Calculated properties

## Lu$_2$NiO$_5$ (Cmcm)
r2SCAN+U results
enthalpy of formation: -2.62 eV atom⁻¹

## Ba5Ti2Tc2O13 (Cmcm)
r²SCAN results
net spin moment: 0.00 μ_B/atom

## LiBaNbTe$_4$ (I$\bar{4}$)
r2SCAN+rVV10 results
enthalpy of formation: -0.94 eV atom⁻¹

## Hf$_2$Mn$_4$Ga$_3$C$_3$ (Cmcm)
r²SCAN results
enthalpy of formation: -0.41 eV atom⁻¹

## Cs$_{12}$GaGe$_4$NbS$_{18}$ (Cm)
r2SCAN+rVV10 results
enthalpy of formation: -1.22 eV atom⁻¹

## Na4RuH6 (R-3c), no spin
r2SCAN+rVV10 results
density: 2.53 g/cm3
cohesive energy per atom: 2.64 eV atom⁻¹

## Mg$_3$VO$_4$ (Pm$\bar{3}$m)
a learned potential, at 300 K with vibrations, on a structure that the potential relaxed and DFT didn't results
volume at 300 K from a machine-learned potential including vibrational effects: 9.56 Å³ per atom

## NbWCo$_2$ (P$\bar{3}$)
r²SCAN results
V/N: 14.1 Å³ per atom

## CaYNiF$_7$ (Pca2$_1$)
r2SCAN+U results
V/N: 12.4 Å³ per atom

## RhZn$_3$As$_3$ (P1)
r2SCAN+rVV10 results
enthalpy of formation: -0.27 eV atom⁻¹

## SrSiN$_2$ (I$\bar{4}$2d)
HSE06 results
calculated energy gap: 4.64 eV
measured: SrSiN2 (P21/c): band gap = 4.2 eV (powder, diffuse reflectance)

## CaAuSb (P6$_3$/mmc), (11$\bar{2}$4) face
r2SCAN+rVV10 results
specific surface energy: 0.77 J/m^2

## ScWAs3 (C2/m)
r2SCAN+rVV10 results
enthalpy of formation: -0.36 eV atom⁻¹

## SrYPd$_2$Bi$_3$ (P2$_1$/m)
r²SCAN results
net spin moment: 0.00 μ_B/atom

## V$_5$Ru$_2$Pt$_3$ (P2$_1$/m)
r²SCAN results
enthalpy of formation: -0.49 eV atom⁻¹

## TaMn$_2$B$_4$ (Immm), (015) face
r²SCAN results
electron work function: 4.48 eV

## sulfur (C2)
a fit to the RPA's screening (on r2SCAN's bands) results
screening parameter μ: 1.19 Å⁻¹

## Fe$_2$CrVO$_6$ (R3)
r2SCAN+U results
enthalpy of formation: -2.07 eV atom⁻¹

## ScSi$_3$N$_5$ (Pnma)
r²SCAN results
net spin moment: 0.00 μ_B/atom

## Fe$_3$H (I4/mmm)
r²SCAN results
V/N: 9.3 Å³ per atom

## VNi9In2 (P4/mmm)
r²SCAN results
maximum local magnetic moment: 0.37 μ_B
net magnetization: 0.12 T
absolute value of the spin polarization at E$_F$: 43 %

## CrV2O5 (Cc)
r2SCAN+U results
maximum local magnetic moment: 2.43 μ_B
net magnetization: 0.86 T
energy advantage of parallel spin alignment over the best alternative arrangement: 5 meV per magnetic atom

## V$_9$InSn$_2$ (P$\bar{3}$c1), (11$\bar{2}$2) face
PBEsol results
electron work function: 4.11 eV

## Sr(VO)2(PO4)2 (Fdd2)
r2SCAN+U results
enthalpy of formation: -2.73 eV atom⁻¹